Calculated properties

- Bi2TeI in R-3m, #166, ε_biax = -1.5% in the (0001) plane: PBE+D3(BJ) volume 36 Å^3/atom
- zirconium nitride ZrN in P6_3/mmc, #194: DFT-PBEsol volume 12 Å^3/atom; vs experiment: ZrN (Fm-3m): volume 11.99 Å³/atom (diffraction)
- CGeSi4 in P3m1: PET-MAD-S 1.6 (machine-learned potential) volume 17 Å^3/atom
- Ga4P3As in Amm2, #38, P = 1.5 GPa: DFT-PBE volume 21 Å^3/atom
- GeSe2 in P4_2/mnm, #136: DFT-PBE volume 24 Å^3/atom
- mercury tin sulfide HgSnS2 in P4mm, #99: rev-vdW-DF2 (remark: doubtful) volume 25 Å^3/atom
- GeSi2 in C2/m: GFN1-xTB (tight binding) volume 23 Å^3/atom
- SnGeO2 in Cm, #8: DFT (LDA) volume 15 Å^3/atom
- Mn-Co-Ni compound MnCoNi2 in Pmmm, #47, [100] axis strained uniaxially by -1.2%: MEAM (force field) volume 11 Å^3/atom
- GeSi5N8 in Pm, #6, ε_biax = -1.6% in the (010) plane: DFT (LDA) volume 10 Å^3/atom
- TlAsF6 in R-3: DFT-r2SCAN volume 15 Å^3/atom
- gold aluminum iodide AuAlI4 in C2/m, #12, P = 3 GPa: PBE+D3(BJ) volume 30 Å^3/atom